Computed values

orthorhombic ZnCdTa2O7 (space group Imma) by HSE06@PBE => calculated band gap 3.4 eV
GeZrO4 (space group P-4m2) by GW (G0W0 from PBE) => calculated band gap 1.8 eV
trigonal SrGeMoO6 (space group P312) by DFT-r2SCAN => calculated band gap 2.2 eV
CuPt-ordered Ga2PAs, uniaxial [0001] strain of +1.5% by HSE06@PBE => calculated band gap 1.3 eV; vs observed: unstrained Ga2PAs (alloy, F-43m): band gap = 2.0 eV (300 K)
CoAs2 (space group Pnnm), +2% uniaxial strain along [100], other dimensions held by DFT-PBEsol => calculated band gap 0.0 eV; vs observed: unstrained CoAs2 (P21/c): band gap = 0.35 eV (thermal gap, approximate)
orthorhombic Nb3W2Mo2 (space group Fmm2), (001) in-plane biaxial strain of +2.25%, no out-of-plane cell relaxation by LAK => calculated band gap 0.0 eV
tetragonal TiNiSi2 (space group P4/mmm), uniaxial [001] strain of +1.6% by DFT-PBE => calculated band gap 0.0 eV
orthorhombic SiSn (space group Pmma), -3% strain along [010], no Poisson relaxation by DFT-PBEsol => calculated band gap 0.0 eV
hexagonal In2BN3 (space group P63mc) by DFT-PBEsol => calculated band gap 0.4 eV
Ga3PAs2 (space group P3m1) by GW (G0W0 from LDA) => calculated band gap 1.2 eV
MnP-type NiSi, P = 8 GPa by MS2 => calculated band gap 0.0 eV; vs observed: NiSi (Pnma) at ambient pressure: band gap = 0 eV (a metal, no gap)
PTaO4 (space group Cmmm) by DFT-HSE06 => calculated band gap 0.2 eV